DFT results

When the Li-Ru-Al compound LiRuAl2 [#225] is calculated with DFT (LDA), the lowest zone-center optical phonon frequency (negative if imaginary) is 236.7 1/cm. When rock-salt barium monosulfide ((001) biaxial strain, ε = -0.5%) is calculated with DFT-PBEsol, the V/N is 31.6 Å3/atom. As measured, unstrained BaS (Fm-3m) has a volume of 32.58 Å³/atom (diffraction). When rock-salt BaO [Fm-3m] is calculated with DFT-PBE (remark: without LO-TO splitting), the top zone-centre optical mode is 72 1/cm. Experimentally, it has a highest zone-centre phonon of 146 cm⁻¹ (infrared TO mode). When PtSnO2 [R-3m] is calculated with DFT-PBE (remark: doubtful: it includes the strain energy of another functional's geometry), the enthalpy of formation is -0.64 eV/atom. We ran DFT-PBE on anatase titanium(IV) oxide [#141] ((001) biaxial strain, ε = +1%) and found that its electron effective mass is 0.60 m₀. In experiments on unstrained TiO2 (anatase, I41/amd), the electron mass is 1 m_e (approximate). When the Sr-Pt compound SrPt2 [#227] is calculated with DFT-r2SCAN, the enthalpy of formation is -0.95 eV/atom. When BaB2H2 [P-3m1] is calculated with DFT-PBE, the enthalpy of formation is 0.10 eV/atom. When the Co-Ti compound CoTi3 [#123] is calculated with PET-OMat-S (machine-learned potential), the V/N is 15.0 Å3/atom. We ran optB88-vdW on the scandium indium nitride Sc2InN3 [#164] and found that its hole effective mass mh* harmonically averaged over directions is 0.422 m₀. We ran DFT (LDA) on the titanium indium nitride TiIn3N4 [#221] and found that its total magnetic moment per atom is 0.07 μB/atom. We ran AM05 on aluminium orthophosphate [#82] (under an applied pressure of 8 GPa) and found that its calculated bandgap energy is 6.25 eV. Measurements on AlPO4 (phase not stated) at ambient pressure find an optical gap of 8.1 eV. When ZrTi3N2 [Amm2] is calculated with DFT-r2SCAN (remark: without LO-TO splitting), the top zone-centre optical mode is 604 1/cm.